| Compound | Space group | System | Functional | Result | measured |
|---|---|---|---|---|---|
| LiMnP | Pnma | - | r2SCAN+rVV10 | largest local moment 3.65 μ_B; μ_0M_s 0.00 T; min(E_non-FM) − EFM -455 meV per magnetic atom | - |
| TlAl3Te5 | Cm | - | r2SCAN+rVV10 | cell volume per atom 34.2 A^3/atom | - |
| perovskite CeScO3 | - | pH: 7 | a Pourbaix diagram (r2SCAN, with tabulated energies of ions and oxides) | Pourbaix decomposition energy at pH 7 and 1.23 V 0.33 eV per atom; fraction of non-O, non-H atoms dissolved or released as gas at pH 7 and 1.23 V 0.0 %; Pilling–Bedworth ratio for the O-containing solids formed at pH 7 and 1.23 V 1.1 | - |
| Mn2NiAuSb2 | P-4m2 | transition: Curie | r2SCAN linear response | Curie-Weiss temperature from linear response 648 K; spin-wave bandwidth (linear response) 92 meV | - |
| ZrSiO4 | I41/amd | - | r²SCAN | crystal density 4.63 g/cm³; energy above the lowest-energy combination of other phases -40 meV per atom; cohesive energy 7.04 eV per atom | density 4.7 g/cm³ (α) |
| Ba2Rh4CdGa | P-3m1 | - | r2SCAN+rVV10 | cell volume per atom 24.4 A^3/atom | - |
| SiAs2 | Cm | - | r2SCAN+rVV10 | E_f 0.01 eV per atom | SiAs2 (Pbam): formation enthalpy -11.1 kJ/mol (298 K, direct synthesis drop calorimetry) |
| RbMn2AsTe | I4mm | - | a study of an altermagnet's splitting in HSE06 (with r2SCAN's k-mesh correction) | mean altermagnetic spin-splitting energy calculated with the HSE06 hybrid functional 0.331 eV | - |
| BeB2S4 | I-4 | - | HSEsol | computed minimum direct energy gap 3.12 eV; crystal density 2.75 g/cm³; energy above the lowest-energy combination of other phases -21 meV per atom | - |
| NaBrF2 | R-3m | - | r2SCAN+rVV10 | cell volume per atom 17.6 A^3/atom | - |
| BaSrYNbO6 | F-43m | - | r²SCAN | total magnetic moment per atom 0.00 μB/atom | - |
| Li3NbO4 | I-42m | - | HSE | computed minimum direct energy gap 7.09 eV; crystal density 3.24 g/cm³ | - |
| Li3MgB2C2 | P3m1 | - | r²SCAN | cell volume per atom 10.1 A^3/atom | - |
| V6OsSi | Pm-3 | - | r²SCAN | E_f -0.43 eV per atom | - |
| RbZnPO4 | P2_1 | - | r²SCAN | total magnetic moment per atom 0.00 μB/atom | - |
| Y2BiGaO6 | Cmc2_1 | - | r²SCAN | E_f -2.77 eV per atom | - |